PET-OMat-S (machine-learned potential) gives an isolated sheet of InSiTe3 (-3% biaxial strain in its plane) an E_strain of 15.69 meV atom⁻¹ and an avg. in-plane σ2D (tension > 0) of -2.025 N/m. r²SCAN gives stannite Cu2ZnGeSe4 (+1% uniaxial strain along [110]) an average volume per atom of 21.9 A^3/atom. As measured, unstrained Cu2ZnGeSe4 (I-42m) has a volume of 21.73 Å³/atom (diffraction). GGA-PBEsol gives LiHg2TlTe4 in Ama2 a ΔEf of -0.27 eV per atom. SCAN+rVV10 predicts that Ba2CuO3 in Immm (+2.4% uniaxial strain along [010]) has a theoretical E_gap of 0.00 eV. HSE predicts that Li6Pb4TaNbN8 in C2, monoclinic has an optical absorption threshold at 10 per micron of 2.973 eV, a R(589 nm) of 26.32 %, a n(589 nm) of 3.107, an imaginary part of the refractive index at 589 nm of 0.000, a n(193 nm) of 2.155 and an imaginary part of the refractive index at 193 nm of 2.277. GGA-PBEsol gives the magnesium copper zinc selenide MgCuZn2Se4 in I-42m, tetragonal (+1% uniaxial strain along [100]) an E_strain of 0.161 meV atom⁻¹ and an axial stress under uniaxial loading (tensile positive) of 0.217 GPa. HSE gives SrHfO3 in Cmcm (+2% uniaxial strain along [100], other dimensions held) a theoretical E_gap of 4.91 eV. In the lab, unstrained SrHfO3 (cubic perovskite, Pm-3m) shows a band gap of 6.1 eV. optPBE-vdW gives intermetallic TaIrCuIn in F-43m, cubic an average volume per atom of 16.4 A^3/atom. GGA-PBEsol gives Cs2NiTeO6 in P-3m1, trigonal a compression modulus of 36 GPa. r²SCAN gives the francium palladium hydride Fr2PdH4 in I4/mmm, tetragonal an effective mass of electrons of 0.53 m₀. r²SCAN predicts that the tin aluminum carbide SnAl2C in R-3m, rhombohedral has a DOS within ~0.2 eV of EF of 0.238 states/eV per atom and an average band velocity magnitude at EF of 10.42 10⁵ m/s. GGA-PBE gives κ-Zr9Mo4Fe an a-axis length of 8.802 angstrom and a c-axis lattice parameter of 8.404 angstrom. HSE06+D3(BJ) gives BiAsOS2 in P4/nmm, tetragonal a theoretical E_gap of 0.78 eV. GW (G₀W₀@r2SCAN) predicts that the gallium selenide Ga2Se3 in P61, hexagonal has a theoretical E_gap of 2.28 eV. Experiment gives Ga2Se3 (phase not stated) a band gap of 2.0 eV. r²SCAN predicts that MgAgAs-type ErNiSb (+1% biaxial strain in the (110) plane) has a total magnetic moment per atom of 1.00 Bohr magnetons per atom. SevenNet-0 (machine-learned potential) gives BaZrN2 in R-3m a Voigt–Reuss–Hill shear modulus of 72.67 GPa, an isotropic Young's modulus in the Voigt–Reuss–Hill (VRH) scheme of 184.7 GPa, an elastic constant C11 of 239.7 GPa, an elastic constant C12 of 92.67 GPa, an elastic constant C13 of 68.50 GPa and an elastic constant C33 of 268.1 GPa. HSE gives the vanadium gallium germanide V2GaGe in P63/mmc, hexagonal (remark: doubtful) a DOS within ~0.2 eV of EF of 0.591 states/eV per atom. r²SCAN gives Mg3YLu2Ir2Au in Amm2, orthorhombic a DOS within ~0.2 eV of EF of 0.533 states/eV per atom. HSE gives TaSiGe in P3112, trigonal (-2.4% uniaxial strain along [0001], other dimensions held) a theoretical E_gap of 0.00 eV. Experimentally, unstrained TaSiGe (phase not stated) has a band gap of 0 eV (metallic, no gap). HSE gives the yttrium tungsten oxide Y6WO12 in R-3, rhombohedral (+1% uniaxial strain along [0001]) an average volume per atom of 13.5 A^3/atom. As measured, unstrained Y6WO12 (R-3) has a volume of 13.45 Å³/atom (diffraction). HSE06+D3(BJ) predicts that C12H12Br4CuN2 in P-1, triclinic (remark: doubtful: a missing or small moment may come from starting with too little spin, or none) has a DOS within ~0.4 eV of EF of 0.071 states/eV per atom. HSE predicts that intermetallic LuGa2Al2 in I4/mmm, tetragonal (remark: doubtful: it includes the strain energy of another functional's geometry) has a ΔEf of -0.33 eV per atom. rVV10 predicts that Xe in Im-3m (remark: doubtful) has a hole effective mass mh* harmonically averaged over directions of 1.179 m₀. r²SCAN predicts that intermetallic MnCo2In in Fm-3m, cubic (on the lattice of MnCo2Al) has a compression modulus of 308 GPa. GGA-PBEsol predicts that Hf2MoPt in P4/mmm has a lowest zone-center optical phonon frequency (negative if imaginary) of 84.76 cm⁻¹. r2SCAN+D3(BJ) gives Sr2NiO2Br2 in I4/mmm, tetragonal (no spin) a DOS within ~0.4 eV of EF of 0.545 states/eV per atom. r²SCAN gives the zirconium palladium nickel silicide ZrPd2NiSi4 in Pm, monoclinic an average volume per atom of 14.9 A^3/atom. SCAN+rVV10 gives LaZn4 in Cmcm (+1.8% shear strain between [001] and [100]) a DOS within ~0.2 eV of EF of 0.517 states/eV per atom. rev-vdW-DF2 gives HfNb3Si2Ge2 in Pm, monoclinic a ΔEf of -0.46 eV per atom. MACE-MPA-0 (machine-learned potential) predicts that the yttrium scandium nitride YScN2 in C2/m, monoclinic (-4.5% uniaxial strain along [010]) has an E_strain of 30.54 meV atom⁻¹ and an axial stress under uniaxial loading (tensile positive) of -16.64 GPa. AM05 predicts that the magnesium lead sulfide MgPbS2 in Pmc21, orthorhombic has a theoretical min. direct gap of 2.127 eV. SevenNet-l3i5 (machine-learned potential) predicts that InGaPSb in P3m1, trigonal has an average volume per atom of 28.1 A^3/atom.